C12H14N4 (P-1): calculated and measured properties

Volume. Calculations give 7.85 Å³/atom with r2SCAN+rVV10. In the lab it is 8.25 Å³/atom (100 K, diffraction).